DFT results

When LaAu2Zn2 [I4/mmm] (+1.5% uniaxial strain along [001]) is calculated with vdW-DF-cx, the volume is 20.4 Å³/atom.

We ran hybrid DFT (HSE06) on IrCu₂Al₃ [Cmmm] and found that its formation energy is -0.54 eV/atom.

When Ti₃Co₂Ag₃ [P6̄2m] is calculated with DFT (r2SCAN) (remark: without LO-TO splitting), the highest zone-center phonon frequency is 260 cm-1.

We ran hybrid DFT (HSE06) on FeCoNi₄ [Pmm2] and found that its volume is 11.3 Å³/atom.

When LuScTa₂O₈ [C2] is calculated with hybrid DFT (HSE06), the theoretical band gap is 5.53 eV.

When RhCu₂Al₄ [R3̄m] is calculated with SevenNet-l3i5 (machine-learned potential), the lowest optical phonon at the zone centre (negative if imaginary) is 75.89 cm⁻¹.

When In4BiSb2Se [I-42m] (+2% biaxial strain in the (100) plane, other dimensions held) is calculated with DFT (r2SCAN), the density of states within about 0.2 eV of the Fermi level is 0.260 states/eV per atom, the energy relative to the unstrained cell is 7.160 meV/atom and the mean in-plane stress, positive in tension is 1.522 GPa.

When MoSi₅Ge₆ [P3m1] is calculated with DFT (r2SCAN), the density of states within about 0.4 eV of the Fermi level is 0.313 states/eV per atom.

Experimentally, unstrained ZnS (F-43m) has a highest zone-centre phonon of 277.5 cm⁻¹ (16 K, Raman scattering). When 10H-ZnS (biaxial ε∥ = +1.5%, (112̄0) plane) is calculated with DFT (r2SCAN) (remark: without LO-TO splitting), the highest zone-center phonon frequency is 334 cm-1.

We ran DFT (r2SCAN) on Cs2MgCl4 [I4/mmm] and found that its theoretical band gap is 5.64 eV.

When Sn2ZnO3 [C2/m] is calculated with hybrid DFT (HSE06), the formation energy is -1.00 eV/atom.

When Hf₂CuSn [P4/mmm] is calculated with HSE12s, the elastic Debye temperature is 252.8 K.